GFN1-xTB (tight binding) run on SSe3Zr2 (#4) finished: average volume per atom = 22.4 Å³/atom
PBEsol run on Rb2Se3 (#36) finished: average volume per atom = 32.2 Å³/atom [measured: volume 34.02 Å³/atom (diffraction)]
r2SCAN run on B1 aluminium nitride finished: average volume per atom = 8.2 Å³/atom [measured: AlN (P63mc): volume 10.43 Å³/atom (diffraction)]
AM05 run on N5Ta2Ti2Zr (#71) finished: average volume per atom = 10.3 Å³/atom
PET-MAD-S 1.6+D3(BJ) (machine-learned potential) run on chalcopyrite CuInSe2 (I-42d) finished: average volume per atom = 24.2 Å³/atom [measured: volume 24.30 Å³/atom (293 K, diffraction)]
PBEsol run on Cs2Rb2IrCuC4 (P3m1) finished: average volume per atom = 26.7 Å³/atom
PBE run on As2NaSn2 (#12) finished: average volume per atom = 26.8 Å³/atom [measured: As2NaSn2 (R-3m): volume 25.55 Å³/atom (diffraction)]
MACE-MPA-0 (machine-learned potential) run on rock-salt yttrium monobismuthide (#225) finished: average volume per atom = 32.0 Å³/atom
PBE run on sodium zinc orthosilicate (#7) finished: average volume per atom = 13.0 Å³/atom [measured: volume 12.51 Å³/atom (diffraction)]
PW91 run on GaInTe2 (#166) finished: average volume per atom = 29.0 Å³/atom
PET-OMat-S+D3(BJ) (machine-learned potential) run on MoS6Se2W3 (#8) finished: average volume per atom = 18.1 Å³/atom
PET-MAD-S 1.6 (machine-learned potential) run on Al6AsP5 (#25) finished: average volume per atom = 20.9 Å³/atom
LDA run on gallium(III) antimonide finished: average volume per atom = 27.8 Å³/atom
PBE+D3(BJ) run on MoAsBr (R3m) finished: average volume per atom = 19.7 Å³/atom
PBE run on FeHgPt2 (#123) finished: average volume per atom = 16.1 Å³/atom
r2SCAN run on CdMgS2 (#166) finished: average volume per atom = 19.0 Å³/atom
EAM (force field) run on Co2FeNi4 (#166) finished: average volume per atom = 11.1 Å³/atom
PBE run on sulvanite Cu3NbSe4 (P-43m) finished: average volume per atom = 23.4 Å³/atom
rev-vdW-DF2 run on BGaInN3 (#176) finished: average volume per atom = 14.0 Å³/atom
PBE run on AlRu3Zr2 (#164) finished: average volume per atom = 16.3 Å³/atom
PBEsol run on cobalt monoaluminide (#187) finished: average volume per atom = 11.9 Å³/atom
PBE run on rock-salt zirconium(III) nitride (#225) finished: average volume per atom = 12.1 Å³/atom [measured: volume 11.99 Å³/atom (diffraction)]
MACE-MPA-0+D3(BJ) (machine-learned potential) run on O4SnTi (#65) finished: average volume per atom = 11.4 Å³/atom
r2SCAN run on BGaP2 (#26) finished: average volume per atom = 15.6 Å³/atom
PBE run on metallic rhodium (#63) finished: average volume per atom = 14.1 Å³/atom [measured: Rh (Fm-3m): volume 13.75 Å³/atom (diffraction)]
MACE-MPA-0 (machine-learned potential) run on fluorite-type CoSi2 (Fm-3m) finished: average volume per atom = 13.0 Å³/atom [measured: volume 12.87 Å³/atom (diffraction)]
PBEsol run on Ca4SSe3 (#221) finished: average volume per atom = 24.5 Å³/atom
SCAN run on LiS3Se2Y3 (#189) finished: average volume per atom = 34.4 Å³/atom
r2SCAN run on AuCl3Rb (#12) finished: average volume per atom = 29.7 Å³/atom
PBEsol run on Cd3S2Se2Zn (#35) finished: average volume per atom = 24.8 Å³/atom
PET-MAD-S 1.6 (machine-learned potential) run on CHfSiTi (#26) finished: average volume per atom = 13.1 Å³/atom
rigid-ion Morse (force field) run on GeO6Si2 (#5) finished: average volume per atom = 13.7 Å³/atom